Computed values

When MgCd$_{2}$SnO$_{4}$ (Amm2) (ε_[010] = +2%, uniaxial) is calculated with PBE+D3(BJ), the volume is 15.0 Å³ per atom. When In$_{3}$GaTe$_{3}$Se (Immm) (ε_[100] = +2.4%, uniaxial) is calculated with PBEsol, the volume is 27.5 Å³ per atom. When BiSb3Se2Te4 (Imm2) (at 1.5 GPa) is calculated with PET-MAD-S 1.6 (machine-learned potential), the volume is 29.6 Å³ per atom. We ran SCAN on Sn2SO5 (C2/m) and found that its volume is 14.4 Å³ per atom. Experimentally, La3NbO7 (Cmcm) has a volume of 15.01 Å³/atom (diffraction). We ran PBE on La$_{3}$NbO$_{7}$ (Cmcm) and found that its volume is 15.2 Å³ per atom. When Ti$_{2}$TaW$_{3}$ (P3m1) is calculated with PET-OMat-S (machine-learned potential), the volume is 16.5 Å³ per atom. When Cd$_{2}$PI (P3m1) is calculated with PBEsol, the volume is 31.0 Å³ per atom. Measurements on LaOF (P4/nmm) find a volume of 16.32 Å³/atom (diffraction). When tetragonal LaOF (P4/nmm) is calculated with PET-OMat-S (machine-learned potential), the volume is 16.3 Å³ per atom. Experimentally, unstrained Tl4PbTe3 (I4/mcm) has a volume of 31.96 Å³/atom (diffraction). When Tl$_{4}$PbTe$_{3}$ (I4/mcm) ((001) biaxial strain, ε = +1.5%) is calculated with r²SCAN, the volume is 34.0 Å³ per atom. When ScVTe$_{4}$ (P$\bar{6}$m2) is calculated with PBE+D3(BJ), the volume is 26.0 Å³ per atom. When WSSe (Cm) (ε_[010] = -1.5%, uniaxial) is calculated with vdW-DF-cx, the volume is 19.0 Å³ per atom. When In$_{3}$AlSb$_{4}$ (Cm) is calculated with PBEsol, the volume is 33.1 Å³ per atom. We ran MACE-MPA-0 (machine-learned potential) on TaNb$_{3}$C$_{4}$ (Cmmm) ((001) biaxial strain, ε = +2%) and found that its volume is 11.7 Å³ per atom. We ran PET-OMat-S (machine-learned potential) on CdBeSeTe (P3m1) and found that its volume is 26.1 Å³ per atom. Experiment gives MnPtF6 (R-3) a volume of 13.30 Å³/atom (diffraction). When MnPtF6 (R-3) is calculated with PBE (remark: not the ground state), the volume is 14.6 Å³ per atom. We ran rVV10 on ReNBr (P$\bar{6}$m2) and found that its volume is 14.9 Å³ per atom. We ran PBE on YSeH (P$\bar{6}$m2) ((0001) biaxial strain, ε = +1%) and found that its volume is 17.0 Å³ per atom. When InSn (P3m1) is calculated with PBE, the volume is 27.9 Å³ per atom. We ran PBEsol on RuNiGe$_{2}$ (Pmn2$_{1}$) ((010) biaxial strain, ε = -1%) and found that its volume is 13.8 Å³ per atom. We ran PBEsol on MoW$_{2}$S$_{9}$ (Cmmm) and found that its volume is 27.3 Å³ per atom. When TaNbC2 (P-6m2) (+2.4% biaxial strain in the (10-10) plane) is calculated with PBE, the volume is 11.9 Å³ per atom. We ran LDA on AuAgO$_{8}$Br$_{2}$ (R3m) (under an applied pressure of 3 GPa) and found that its volume is 15.9 Å³ per atom. When ReWS$_{4}$ (P$\bar{6}$m2) is calculated with PBE+D3(BJ), the volume is 17.2 Å³ per atom. We ran PBEsol+U on FeAsI (Pmn21) and found that its volume is 19.0 Å³ per atom.